First-principles data

compound  space group  functional  volume [Å3/atom]  measured
orthorhombic SeO₂ (selenium(IV) oxide)  Pbca  r²SCAN+rVV10  14  SeO2 (P42/mbc): volume = 14.58 Å³/atom (139 K, diffraction)
tetragonal YCuGa₃  I4mm  DFT (PBEsol)  17  -